{"formula": "rhombohedral Li2TaNbO6", "sg": "R-3, No. 148", "xc": "DFT (PBE)", "remark": "doubtful: the cell's symmetry or starting geometry may have kept it from a lower structure", "theoretical Eg^dir [eV]": 2.947}
{"formula": "Al3As2Sb", "sg": "Imm2", "xc": "rSCAN", "theoretical Eg^dir [eV]": 1.355}
{"formula": "cubic ReSTe", "sg": "F-43m, No. 216", "xc": "DFT (PBEsol)", "remark": "doubtful: the gap is so narrow that the bands may be crossed or inverted", "theoretical Eg^dir [eV]": 0.693}
{"formula": "rhombohedral ordered CdS0.5Se0.5", "sg": "R3m, No. 160", "case": "(11-20) slab, d_slab = 4.3 Å", "xc": "WC", "theoretical Eg^dir [eV]": 1.970}
{"formula": "A-type yttrium sesquioxide", "sg": "P-3m1, No. 164", "case": "(0001) slab, d_slab = 17.7 Å", "xc": "HSE06@PBE", "theoretical Eg^dir [eV]": 5.814, "measured": "bulk Y2O3 (cubic, Ia-3): band gap = 5.6 eV"}
{"formula": "monoclinic W3MoS7Te", "sg": "Cm, No. 8", "case": "nanosheet, 2 ML", "xc": "r2SCAN+D3(BJ)", "theoretical Eg^dir [eV]": 1.299}
{"formula": "monoclinic BaSnS2", "sg": "P2_1/c, No. 14", "case": "(010) slab, d_slab = 6.0 Å", "xc": "DFT (PBEsol)", "theoretical Eg^dir [eV]": 1.967, "measured": "bulk BaSnS2 (monoclinic, P21/c): band gap = 2.4 eV"}
{"formula": "tetragonal zirconium(IV) oxide", "case": "(100) slab, d_slab = 9.0 Å", "xc": "DFT (PBE)", "theoretical Eg^dir [eV]": 3.123, "measured": "ZrO2 (tetragonal, P42/nmc): smallest direct gap = 5.87 eV (film, nanostructure, 5 nm layers in Al2O3 nanolaminate, Al2O3 absorption subtracted, optical transmission and reflection)"}
{"formula": "tetragonal Ga2AlPAs2", "sg": "I-4m2, No. 119", "case": "(100) slab, d_slab = 5.9 Å", "xc": "PBE+D3", "theoretical Eg^dir [eV]": 0.688}
{"formula": "orthorhombic CdBiS2Cl", "sg": "Pnma, No. 62", "case": "(001) slab, d_slab = 6.3 Å", "xc": "HSE06@PBE", "theoretical Eg^dir [eV]": 2.069}
{"formula": "zinc-blende aluminium arsenide", "sg": "F-43m, No. 216", "case": "(110) slab, d_slab = 10.1 Å", "xc": "PBEsol+D3(BJ)-ATM", "theoretical Eg^dir [eV]": 1.233, "measured": "bulk AlAs (zincblende, F-43m): smallest direct gap = 3.03 eV (300 K, excitonic gap, photoluminescence)"}
{"formula": "orthorhombic PbGeSSe", "sg": "Pmn2_1, No. 31", "case": "(100) slab, d_slab = 8.0 Å", "xc": "HSE06 hybrid DFT", "theoretical Eg^dir [eV]": 1.417}
{"formula": "zinc-blende Si0.5Ge0.5", "case": "(110) slab, slab thickness 4.0 Å, H-passivated", "xc": "PBE0@PBE", "theoretical Eg^dir [eV]": 3.611}
{"formula": "trigonal Y2CH2", "sg": "P-3m1, No. 164", "case": "(11-20) slab, d_slab = 3.6 Å", "xc": "DFT (PBE)", "theoretical Eg^dir [eV]": 0.945}
{"formula": "rhombohedral ordered Ga0.5Al0.5N", "sg": "R-3m, No. 166", "xc": "HSE06 hybrid DFT", "theoretical Eg^dir [eV]": 3.958}
{"formula": "monoclinic yttrium orthoniobate", "sg": "P2_1, No. 4", "case": "(100) slab, d_slab = 15.3 Å", "xc": "DFT (PBE)", "theoretical Eg^dir [eV]": 2.607, "measured": "bulk YNbO4 (monoclinic fergusonite, C2/c): band gap = 4.56 eV (powder, 300 K, diffuse reflectance)"}
{"formula": "γ-indium(II) selenide", "sg": "R3m, No. 160", "case": "nanosheet, 3 ML", "xc": "PBE+D3(BJ)", "theoretical Eg^dir [eV]": 0.834, "measured": "bulk InSe (rhombohedral, R3m): smallest direct gap = 1.35 eV"}
{"formula": "α-platinic oxide", "sg": "P6_3mc, No. 186", "case": "nanosheet, 2 ML", "xc": "PBE0@PBE", "theoretical Eg^dir [eV]": 4.342}
{"formula": "hexagonal Sr3CrN3", "sg": "P6_3/m, No. 176", "case": "(0001) slab, d_slab = 10.5 Å", "xc": "DFT (PBE)", "remark": "doubtful", "theoretical Eg^dir [eV]": 0.308}
{"formula": "rhombohedral InAlPAs", "sg": "R3m, No. 160", "xc": "GLLB-SC", "theoretical Eg^dir [eV]": 2.506}
{"formula": "ZrS2", "sg": "Pca21", "case": "(100) surface, 6.4 Å film", "xc": "HSE06 hybrid DFT", "theoretical Eg^dir [eV]": 2.188}
{"formula": "GeSi5", "sg": "P3m1", "xc": "AM05", "theoretical Eg^dir [eV]": 1.277}
{"formula": "monoclinic Sr2HfZrO6", "sg": "P2_1/c, No. 14", "xc": "HSE06@PBE", "theoretical Eg^dir [eV]": 5.802}
{"formula": "orthorhombic ordered W0.25Mo0.75O3", "sg": "Amm2, No. 38", "case": "nanosheet, 1 ML", "xc": "HSE06@PBE", "theoretical Eg^dir [eV]": 2.549}